DFT results

## Pt2SO (space group Fmmm)
DFT (PBEsol) results
density of states within about 0.4 eV of the Fermi level: 0.224 states/eV per atom
shear modulus (Hill average): 32.69 GPa
Young's modulus (Hill average): 91.93 GPa
highest zone-centre vibration of the computed cell: 537.8 cm⁻¹
energy of mixing from PtS and PtO in the P42/mmc structure: 54.62 meV/atom
Poisson's ratio (Hill average): 0.406

## TiTa3 (space group C2/m)
DFT (PBEsol) results
density of states within about 0.4 eV of the Fermi level: 1.506 states/eV per atom
highest zone-centre vibration of the computed cell: 222.7 cm⁻¹

## Nb6CN5 (space group P-31m)
SCAN+rVV10 results
density of states within about 0.4 eV of the Fermi level: 0.281 states/eV per atom

## Zr₄CO₃ (space group Pm-3m)
DFT (PBEsol) results
density of states within about 0.4 eV of the Fermi level: 0.416 states/eV per atom
shear modulus (Hill average): 104.4 GPa
Young's modulus (Hill average): 272.8 GPa
highest zone-centre vibration of the computed cell: 549.5 cm⁻¹
Poisson's ratio (Hill average): 0.306
longitudinal speed of sound in a polycrystal: 7.113 km/s

## Fe₆IrRh₂Au₃ (space group C2/m)
MS-B86bl results
density of states within about 0.4 eV of the Fermi level: 0.652 states/eV per atom
spin polarisation near the Fermi level: -41.10 %
largest spin moment on one atom: 3.169 μB

## AuIn₄ (space group Ccce)
DFT (r2SCAN) results
density of states within about 0.4 eV of the Fermi level: 0.376 states/eV per atom
highest zone-centre vibration of the computed cell: 140.0 cm⁻¹

## HfZrNbN3 (space group P63mc)
DFT (r2SCAN) results
density of states within about 0.4 eV of the Fermi level: 0.217 states/eV per atom

## HfScTa₂Ga₂ (space group Imma)
optB88-vdW results
density of states within about 0.4 eV of the Fermi level: 0.772 states/eV per atom

## Sr₆Mg₃Zn₂Cu (space group Cmmm)
DFT (LDA) results
density of states within about 0.4 eV of the Fermi level: 0.807 states/eV per atom

## CeFe₂P₂ (space group I4/mmm)
PBEsol+SOC results
density of states within about 0.4 eV of the Fermi level: 1.381 states/eV per atom

## Sc₂TaNbSe₈ (space group C2)
rev-vdW-DF2 results
density of states within about 0.4 eV of the Fermi level: 0.148 states/eV per atom

## Ti₃TaNb₂Mn₃Ru₃ (space group Cmm2)
AM05 results
density of states within about 0.4 eV of the Fermi level: 0.385 states/eV per atom

## Mo₄Cu (space group P-1)
HISS results
density of states within about 0.4 eV of the Fermi level: 0.597 states/eV per atom

## Pt5S3Se5Te2 (space group P3m1), -3% biaxial strain in the (0001) plane, other dimensions held
HSEsol results
density of states within about 0.4 eV of the Fermi level: 0.159 states/eV per atom

## In₃Au₃AlAs₇ (space group R3m), cell parameters taken from In₃Ga₃AlAs₇
BEEF-vdW results
density of states within about 0.4 eV of the Fermi level: 0.457 states/eV per atom

## MnGa₄ (space group Im-3m), at p = 8 GPa
rSCAN results
density of states within about 0.4 eV of the Fermi level: 0.242 states/eV per atom
largest spin moment on one atom: 1.557 μB
experiment: MnGa4 (cubic PtHg4 type, Im-3m) at ambient pressure: ordered moment = 0.8 μB (for Mn, 1.5 K, neutron powder diffraction)

## Al3N2As (space group P3m1)
DFT (PBEsol) results
density of states within about 0.4 eV of the Fermi level: 0.164 states/eV per atom

## BaCaNiSbO₆ (space group F-43m)
HSE12 results
density of states within about 0.4 eV of the Fermi level: 0.117 states/eV per atom
highest zone-centre vibration of the computed cell: 711.9 cm⁻¹

## TiSn₃S₆Te₂ (space group P3m1), -4.5% strain along the [11-20] axis, no transverse cell relaxation
mTASK results
density of states within about 0.4 eV of the Fermi level: 0.213 states/eV per atom

## VCr₇ (space group Pm-3)
LDA (VWN) results
density of states within about 0.4 eV of the Fermi level: 0.887 states/eV per atom

## V₂Pd₈NiRu (space group C2/m), under uniaxial strain of +1.6% in the [010] direction
WC results
density of states within about 0.4 eV of the Fermi level: 1.129 states/eV per atom

## Ag₃Au₃O₄ (space group R-3m)
DFT (PBEsol) results
density of states within about 0.4 eV of the Fermi level: 0.483 states/eV per atom
shear modulus (Hill average): 11.85 GPa
Young's modulus (Hill average): 33.37 GPa
elastic constant C11: 85.30 GPa
elastic constant C12: 65.16 GPa
elastic constant C13: 41.38 GPa

## La₂CuAuZn₄Ge₂ (space group Amm2)
r²SCAN+D3(BJ) results
density of states within about 0.4 eV of the Fermi level: 0.372 states/eV per atom

## Sc₆AlGaSi₄ (space group C2/m), +1.6% biaxial strain parallel to (001)
DFT (r2SCAN) results
density of states within about 0.4 eV of the Fermi level: 0.521 states/eV per atom
energy relative to the unstrained cell: 7.257 meV/atom
mean in-plane stress, positive in tension: 3.726 GPa